- SrCa3N2F2 in R-3m: HSE06 hybrid DFT formation energy -2.00 eV per atom
- titania-II(221): r2SCAN meta-GGA surface energy 1.18 J/m² [measured: TiO2 (rutile, P42/mnm): mean surface energy 2.2 J/m² (calorimetry)]
- Al24ZrGe4TcO48 in P2: r2SCAN meta-GGA (remark: the magnetic order is undecided) net magnetic moment 0.04 μB per atom
- IrPt6CuSi4 in P-43m: r2SCAN meta-GGA calculated band gap 0.00 eV
- Ir2Si3Se3 in R-3: r2SCAN+rVV10 formation energy -0.61 eV per atom
- Ti5Au4 in I4/mmm: r2SCAN meta-GGA (remark: with spin-orbit coupling) energy above competing phases 56 meV/atom
- Be15Tl2Ge15P32(101) in P-4: r2SCAN meta-GGA surface energy 1.03 J/m²
- CuBS2 in Pca21: HSE06 hybrid DFT calculated least direct gap 3.09 eV [measured: CuBS2 (I-42d): optical gap 3.61 eV (at an unstated temperature, by diffuse reflectance, on a powder)]
- bismuth selenochloride (BiSeCl) in Pnma: r2SCAN meta-GGA density 6.07 g/cm³, energy above competing phases -25 meV/atom, cohesive energy 2.81 eV/atom
- Be19Sn3Ge20P38 in P2: r2SCANh net magnetic moment 0.00 μB per atom
- Ca4P2O in I4/mmm, interstitial H: the study of a defect (r2SCAN, against HSE06's band edges) defect's formation energy in mid-gap, under the growth that favours it 1.21 eV, formation energy of interstitial H⁺ at the valence-band top 0.18 eV
- NaTaO2(SO4) in I4/mcm: HSE06 hybrid DFT calculated band gap 4.62 eV
- Ag7Ga6Te13 in C2: r2SCAN meta-GGA states at Fermi level 0.24 per eV per atom
- ThCoGe2(105) in Immm: r2SCAN meta-GGA (remark: on (105), nearest to Co) barrier to splitting gaseous H2 in r2SCAN 0.08 eV
- MgZr4 in I4/m: r2SCAN meta-GGA shear modulus 36 GPa, Young's modulus 94 GPa
- Ta9S5 in P4/nmm: r2SCAN meta-GGA formation energy -0.69 eV per atom